Calculated properties

DFT-PBEsol run on Bi2InS4I(010) surface [C2/m, #12], slab thickness = 5.9 Å finished: IP = 5.5 eV
vdW-DF-C09 run on Cu2HfSe3 [P21/m, #11], 2D form, 2-layer slab finished: IP = 5.0 eV
rev-vdW-DF2 run on SrHgPb(11-20) surface [P63mc, #186], slab thickness = 5.0 Å finished: IP = 3.5 eV
DFT-r2SCAN run on InGa2Sb3(110) surface [Cmc21, #36], slab thickness = 8.6 Å finished: IP = 4.9 eV
r2SCAN+D4 run on Ba2HgO2Br2(010) surface [C2/m, #12], slab thickness = 10.6 Å finished: IP = 5.2 eV
DFT-PBEsol run on LaOBr(100) surface [P4/nmm, #129], slab thickness = 12.3 Å finished: IP = 5.6 eV
DFT-HSE06 run on SnS(100) surface [I4/m, #87], slab thickness = 16.6 Å finished: IP = 5.5 eV [lab value: SnS (Pnma): ionisation energy = 4.71 eV (single crystal, (100) face, XPS valence band edge and secondary electron cutoff)]
r2SCAN+D3(BJ) run on MgI2 [R-3m], sheet, 1 layer finished: IP = 6.7 eV